## AlB4N4P (space group R3m), +2.4% shear, axes [11-20] and [1-100]
PBEsol results
remark: without LO-TO splitting
highest Γ-point phonon frequency: 1110 cm-1

## Sn2TiS3Se3 (space group P3m1), under 2 GPa
rVV10 results
remark: without LO-TO splitting
highest Γ-point phonon frequency: 325 cm-1

## ZrTeSe2S2 (space group P-1)
PET-MAD-S 1.6+D3(BJ) (machine-learned potential) results
Voigt–Reuss–Hill shear modulus: 18.22 GPa
Hill-averaged Young's modulus: 45.37 GPa
νH: 0.245

## AgSnGaF6 (space group P312)
HSE06 results
computed bandgap energy: 4.19 eV

## Na3Ag3SbAs (space group R3m)
SCAN results
E_form: -0.32 eV/atom

## theta-aluminum oxide, under 6 GPa
DD-r2SCANH results
computed bandgap energy: 8.74 eV
observed: Al2O3 (θ, C2/m) at ambient pressure: band gap = 7.4 eV

## TiRh3 (space group Pm-3m), +3% uniaxial strain parallel to [001]
optB88-vdW results
average DOS within approximately ±0.2 eV of the Fermi level: 0.984 states/eV per atom
Fermi velocity averaged over the Fermi surface: 3.885 10⁵ m/s
strain-induced change in total energy: 9.275 meV per atom
uniaxial stress (tension positive): 7.050 GPa

## copper(III) fluoride (space group C2/m), (001) plane strained biaxially by -0.8%
r2SCAN+D3(BJ) results
highest spin moment of any atom: 1.205 μB
strain-induced change in total energy: 0.752 meV per atom
mean in-plane stress (negative in compression): -1.260 GPa

## CdGdPtGe2 (space group I-4m2)
SevenNet-l3i5 (machine-learned potential) results
bulk elastic modulus: 96 GPa

## ordered Mg1.5Zn0.5GeO4 (space group R-3m)
r²SCAN results
frequency of the lowest Γ-point optical mode (negative values denote imaginary frequencies): 146.4 cm-1
mean κ_lat (T = 300 K): 18.91 W/m·K
κL (⊥ c, 300 K): 19.17 W/m·K
κL,c(300 K): 18.41 W/m·K
isotropic average of the lattice thermal conductivity tensor at room temperature in the absence of isotopic disorder: 19.51 W/m·K

## Sr3CaN2F2 (space group R-3m)
PET-MAD-S 1.6 (machine-learned potential) results
Voigt–Reuss–Hill shear modulus: 40.85 GPa
Hill-averaged Young's modulus: 99.95 GPa
highest zone-center phonon frequency of the computed cell: 473.0 cm-1
νH: 0.223
longitudinal wave velocity of the polycrystalline aggregate: 5.220 km s⁻¹
aggregate shear-wave velocity VS: 3.116 km s⁻¹

## Na2TeCl4I2 (space group I4/m)
r²SCAN results
remark: doubtful
directionally averaged hole effective mass (harmonic mean): 0.199 m_e

## Al2NP (space group P3m1), under 2.5 GPa
r²SCAN results
cell parameter a: 3.438 Å
unit-cell parameter c: 5.725 Å
mass density: 2.804 g/cc
avg. NN distance rNN: 2.011 Å
smallest first-neighbour distance of aluminum: 1.885 Å
longest Al bond length in the first coordination shell: 2.042 Å

## Pb2MnO3 (space group Immm)
LDA results
remark: not the ground state
total magnetic moment per atom: 0.57 μB/atom

## Zr3PdCu2Al3 (space group P-62m)
MACE-MPA-0 (machine-learned potential) results
Voigt–Reuss–Hill shear modulus: 53.61 GPa
Hill-averaged Young's modulus: 138.7 GPa
C11: 170.7 GPa
C12: 65.67 GPa
C13: 92.91 GPa
C33: 164.1 GPa

## ordered GaP0.25As0.75 (space group Pm)
r²SCAN results
computed minimum direct band gap: 1.151 eV
observed: GaP0.25As0.75 (alloy, F-43m): band gap = 1.72 eV (film, photoluminescence)

## ordered ZnS0.25Se0.5Te0.25 (space group R3m)
PBEsol results
frequency of the lowest Γ-point optical mode (negative values denote imaginary frequencies): 37.04 cm-1

## Sr5MgSe4S2 (space group C2/m)
PBEsol results
bulk elastic modulus: 49 GPa

## Tl2CdGeS4 (space group I-42m)
PET-MAD-S 1.6 (machine-learned potential) results
E_form: -0.61 eV/atom

## Sn3GeSi6 (space group R3m), +2.25% shear strain between [0001] and [11-20]
r²SCAN results
remark: without LO-TO splitting
highest Γ-point phonon frequency: 464 cm-1

## K2ThBr6 (space group P-31m), +1% uniaxial strain parallel to [11-20]
MS0 results
computed minimum direct band gap: 4.503 eV

## ordered Sc0.25Ga0.25Al0.5N (space group Cmmm), +2.4% uniaxial strain parallel to [100]
TM results
strain-induced change in total energy: 6.158 meV per atom
uniaxial stress (tension positive): 8.733 GPa

## HfPdGa (space group P-6m2)
PBEsol results
frequency of the lowest Γ-point optical mode (negative values denote imaginary frequencies): 95.34 cm-1

## CaPbHf2O6 (space group Imm2)
PBEsol results
remark: without LO-TO splitting
highest Γ-point phonon frequency: 789 cm-1

## Ti2NiAg (space group P4mm)
SCAN results
remark: doubtful: it includes the strain energy of another functional's geometry
E_form: -0.19 eV/atom

## Zn2ZrO4 (space group Pbam)
r²SCAN results
cell volume per atom: 11.8 Å³ per atom

## LiTlZrF6 (space group P312), +3% biaxial strain in the (0001) plane
r²SCAN results
out-of-plane strain ε⊥ for the (0001) orientation: -3.284 %

## Ru2Ga3 (space group I4/mmm)
rev-vdW-DF2 results
remark: doubtful
average DOS within approximately ±0.2 eV of the Fermi level: 0.426 states/eV per atom

## Sr6SnPbNF (space group F-43m)
SevenNet-0 (machine-learned potential) results
bulk elastic modulus: 31 GPa

## Sc3PtIn2 (space group P4/mmm)
WC results
remark: doubtful
average DOS within approximately ±0.2 eV of the Fermi level: 0.627 states/eV per atom

## Y3Fe2Zn (space group P4/mmm)
r²SCAN results
average DOS within approximately ±0.2 eV of the Fermi level: 0.946 states/eV per atom
spin polarisation near the Fermi level: -27.23 %
highest spin moment of any atom: 2.779 μB

## MoCo2 (space group Immm)
r²SCAN results
remark: doubtful
cell volume per atom: 12.3 Å³ per atom